Calculated properties

| crystal | space group | theory | volume [Å³ per atom] | experiment |
|---|---|---|---|---|
| Y₅Ga₄ | C2/m | DFT-r2SCAN | 24.8 | - |
| NaPu(HF₂)₂F₂ | P2₁/c | r2SCAN+U | 12.8 | - |
| Nd₂Cu₂O₅ | Pbam | DFT-r2SCAN | 12.0 | - |
| CuZnV₂O₇ | C2 | DFT-r2SCAN | 13.2 | - |
| Hf₄NiSi | I422 | DFT-r2SCAN | 18.2 | - |
| VNi2Pt8 | C2/m | DFT-r2SCAN | 14.4 | - |
| MnCu12Ga3 | P4/mmm | DFT-r2SCAN | 12.2 | - |
| Mg₁₄MnFeO₁₆ | P4/mmm | r2SCAN+U | 9.5 | - |
| CaAgF₆ | P-1 | DFT-r2SCAN | 13.8 | - |
| ScMg | Pmmn | DFT-r2SCAN | 23.6 | - |
| KPrP4O12 | P21 | DFT-r2SCAN | 13.9 | volume = 13.73 Å³/atom (296 K, diffraction) |
| CsTi5Te8 | C2/m | r2SCAN+rVV10 | 27.5 | - |